Calculated properties

DFT (PBEsol) run on NaAgTe in F-43m finished: volume = 26.1 Å³/atom
AM05 run on Ba3In2O6 in I4/mmm, #139 finished: theoretical band gap = 0.99 eV; vs experiment: band gap = 2.8 eV (tetragonal, powder)